DFT results

Y2CuCoO6 (P21/c) / r²SCAN+U / calculated density: 6.08 g cm⁻³ / signed distance to the hull of all other phases (positive above): 31 meV per atom
Cs$_4$ZnSbCl$_3$ (P3m1, No. 156) / r²SCAN+rVV10 / calculated density: 3.93 g cm⁻³ / signed distance to the hull of all other phases (positive above): 36 meV per atom / cohesive energy E$_c$: 2.97 eV/atom
K$_2$FeI$_4$ (P2$_1$/m, No. 11) / r²SCAN+rVV10 / formation enthalpy: -1.09 eV/atom
Lu$_2$CoTcO$_6$ (P2$_1$/m, No. 11) / r²SCAN+U / formation enthalpy: -2.75 eV/atom
La2MnSi2H2 (Cmcm) / r2SCAN / magnetization M: 0.00 Bohr magnetons per atom
BiSnO2Br (I4mm) / r²SCAN+rVV10 / formation enthalpy: -1.34 eV/atom
ScCo$_2$Si$_2$ (Pbcm, No. 57) / r2SCAN / calculated density: 5.71 g cm⁻³ / signed distance to the hull of all other phases (positive above): 81 meV per atom / cohesive energy E$_c$: 5.20 eV/atom / electronic density of states at the Fermi level N(E$_F$): 0.48 per eV per atom
PSI$_3$ (P2$_1$/m, No. 11) / optB86b-vdW / formation enthalpy: -0.01 eV/atom
Na$_2$SeO$_4$ (Fddd, No. 70) / r2SCAN / calculated density: 3.26 g cm⁻³ / signed distance to the hull of all other phases (positive above): -135 meV per atom / cohesive energy E$_c$: 3.78 eV/atom; vs experiment: density = 3.213 g/cm³ (orthorhombic)
TaNS (Pmmn, No. 59) / r²SCAN+rVV10 / formation enthalpy: -1.20 eV/atom
LaTh$_2$PS$_4$ (P2$_1$/c, No. 14) / r²SCAN+rVV10 / formation enthalpy: -2.25 eV/atom
RbTlO$_2$ (R$\bar{3}$m, No. 166) / r2SCAN / formation enthalpy: -1.12 eV/atom
SrIrIn$_4$ (Pmma, No. 51) / r2SCAN / shear modulus: 39 GPa / Young's modulus (Y): 98 GPa
L21 Co$_2$TaAl, compare: mixture / LDA against the same mixture / energy above the competing phase assemblage in the local-density approximation: -66 meV per atom
C14 HfMn2 (P63/mmc) / PBE / B$_0$: 183 GPa
Ba$_2$ScWO$_6$ (Fm$\bar{3}$m, No. 225) / PBE / magnetization M: 0.00 Bohr magnetons per atom
CrAsO$_5$ (Cc, No. 9) / a learned potential, which relaxed it where DFT didn't / volume after relaxation with a machine-learning potential only: 13.74 Å³/atom / formation energy from geometry optimization with a machine learning interatomic potential alone: -1.537 eV/atom / MLIP E$_{hull}$ (MLIP-relaxed structure): 38 meV per atom
Fe$_4$(OH)$_3$Br$_5$ (P1, No. 1) / r2SCAN (remark: the magnetic order is undecided) / magnetization M: 0.53 Bohr magnetons per atom
AgF$_2$ (Cmmm, No. 65) / r2SCAN / formation enthalpy: -1.26 eV/atom; vs experiment: AgF2 (Pbca): formation enthalpy = -360.1 kJ/mol (at 298 K, from a thermochemical table)
Rb$_2$NaRuCl$_6$ (P$\bar{3}$m1, No. 164) / r²SCAN+rVV10 (remark: the magnetic order is undecided) / magnetization M: 0.00 Bohr magnetons per atom
NaAlS$_2$ (R$\bar{3}$m, No. 166) / HSE06 / theoretical E$_{gap}$: 3.55 eV
BrF (Cmc2$_1$, No. 36) / r²SCAN+rVV10 / magnetization M: 0.00 Bohr magnetons per atom
Mo$_4$Ir$_{15}$P (R$\bar{3}$m, No. 166) / r2SCAN / calculated density: 19.14 g cm⁻³ / signed distance to the hull of all other phases (positive above): 149 meV per atom / cohesive energy E$_c$: 6.85 eV/atom / electronic density of states at the Fermi level N(E$_F$): 0.61 per eV per atom
LiFeMoO4Cl (P21/m) / r²SCAN+U / V/N: 15.4 Å³/atom; vs experiment: volume = 15.05 Å³/atom (diffraction)